DFT (PBEsol) predicts that In1 N1 (F-43m, no. 216) (biaxial ε<sub>∥</sub> = -0.8%, (001) plane) (remark: without LO-TO splitting) has a highest phonon wavenumber at q = 0 (without LO–TO splitting) of 466 cm⁻¹. As measured, In1 N1 (F-43m) has a highest zone-centre phonon of 457 cm⁻¹ (film, Raman scattering).
MACE-MPA-0 (machine-learned potential) predicts that Co7 Mo3 Ti3 (R3m, no. 160) has a lowest zone-centre optic mode frequency (negative when imaginary) of 89.45 cm⁻¹.
DFT (PBEsol) gives Si6 Ta1 W1 Zr1 (P2, no. 3) (under uniaxial strain of +1.5% in the [010] direction) a cell volume per atom of 14.7 A^3/atom.
DFT (r2SCAN) predicts that Na3 P1 (Fm-3m, no. 225) has a cell volume per atom of 20.8 A^3/atom. As measured, Na3 P1 (P63/mmc) has a volume of 23.32 Å³/atom (165 K, diffraction).
DFT (LDA) gives orthorhombic perovskite MgGeO<sub>3</sub> a m<sub>e</sub>* of 0.39 m₀.
rev-vdW-DF2 gives ordered Hg<sub>0.5</sub>Cd<sub>0.5</sub>Se (P3m1, no. 156) (remark: without LO-TO splitting) a highest phonon wavenumber at q = 0 (without LO–TO splitting) of 174 cm⁻¹.
DFT (LDA) predicts that Hf2 S1 Se5 Zr1 (P3m1, no. 156) has a cell volume per atom of 23.0 A^3/atom.
WC predicts that face-centered cubic Pd has a D(E) averaged from about 0.2 eV below to about 0.2 eV above E<sub>F</sub> of 2.111 states/eV per atom and an average band velocity magnitude at E<sub>F</sub> of 2.985 10⁵ m/s.
DFT (PBE) gives NaLaZr2O6 (I-42m) a hole conductivity effective mass (directional harmonic mean) of 1.221 m₀.
DFT (PBEsol) gives Zr<sub>2</sub>InC MAX phase (+2% equibiaxial strain in (0001), other strain components zero) (remark: doubtful: the average over energy may be far from the value at the Fermi level itself, and can even change the other way) a D(E) averaged from about 0.2 eV below to about 0.2 eV above E<sub>F</sub> of 0.290 states/eV per atom.
DFT (PBEsol) gives RuMoN2 (P-3m1) a C13 of 283.6 GPa, a C33 of 695.8 GPa, a C44 of 179.3 GPa, a Voigt-Reuss-Hill Poisson ratio ν<sub>VRH</sub> of 0.348, a polycrystalline longitudinal sound velocity of 7.399 km s⁻¹ and a shear sound speed (polycrystalline) of 3.573 km s⁻¹.
WC gives Li1 Pb1 (P4/mmm, no. 123) a D(E) averaged from about 0.2 eV below to about 0.2 eV above E<sub>F</sub> of 0.345 states/eV per atom and an average band velocity magnitude at E<sub>F</sub> of 13.39 10⁵ m/s.
DFT (PBEsol) predicts that Ga1 O3 Sc1 (R-3, no. 148) has a cell volume per atom of 10.6 A^3/atom.
DFT (PBEsol) predicts that Ge3P4 (I-43d) (remark: doubtful) has a ΔE<sub>f</sub> of 0.18 eV per atom.
PET-OMAD-S (machine-learned potential) gives Ti3CN2 (C2/c) a cell volume per atom of 9.5 A^3/atom.
DFT (LDA) gives a sheet of SnGeBi4Te8 (+2% uniaxial strain in its plane, at right angles to a shortest lattice vector) a total energy per atom referenced to zero strain of 2.288 meV/atom and a uniaxial stress (tension positive) of 1.604 N/m.